Simulation summary

alpha-dicobalt silicide
functional: the RPA on formation and cohesion (on r²SCAN's orbitals)
remark: from ferromagnetic hcp Co
formation energy by the RPA: -0.287 eV per atom
experimental value: formation enthalpy = -27.6 kcal/mol (298 K, listed as formation energy)

Ba(BrO3)2·H2O (C2/c), (11-2) surface
functional: r2SCAN
surface energy: 0.28 J/m²

monoclinic Cu2RbS3 (C2/m, monoclinic)
functional: HSE06
computed least direct gap: 1.73 eV
computed band gap with spin-orbit coupling: 1.54 eV

tetragonal CrO6PdTi (P4_2nm, tetragonal)
functional: r2SCAN
density: 5.49 g/cm³
energy above competing phases: 42 meV/atom
cohesive energy: 5.19 eV/atom

CrB-type RuTh
functional: derived from the RPA on the volume (on r²SCAN's orbitals)
mass of Th per volume by the RPA: 8.56 g/cm³

KAg2Cl3 (P-3m1)
functional: AFQMC on cohesion (against r²SCAN+rVV10)
correction by AFQMC to the cohesive energy: -0.10 eV per atom

orthorhombic AlInN2 (Pna2_1, orthorhombic)
functional: r2SCAN
bulk modulus: 174 GPa

AgF (F-43m)
functional: r2SCAN
net moment: 0.00 μB per atom

F2Mg3O4Si norbergite
functional: r2SCAN
bulk modulus: 122 GPa

beta-zinc tetraborate
functional: HSE06
computed band gap: 7.74 eV

Ga2SbP (I-42d), (102) surface
functional: r²SCAN+rVV10
surface energy: 0.82 J/m²

stannite-type CdCu2SiTe4
functional: HSE06
computed band gap: 1.32 eV

CaNb3O8 (Cm)
functional: r2SCAN
energy of formation: -2.95 eV per atom

orthorhombic B10IrPr2 (Pbam, orthorhombic)
functional: r2SCAN
volume: 10.8 Å³ per atom

monoclinic AlCa5KMg5O36Si12 (C2, monoclinic)
functional: r2SCAN
energy of formation: -3.15 eV per atom

GdFeO3-type lanthanum titanium trioxide
functional: r2SCAN
computed band gap: 0.00 eV
experimental value: band gap = 0.2 eV (300 K, optical conductivity)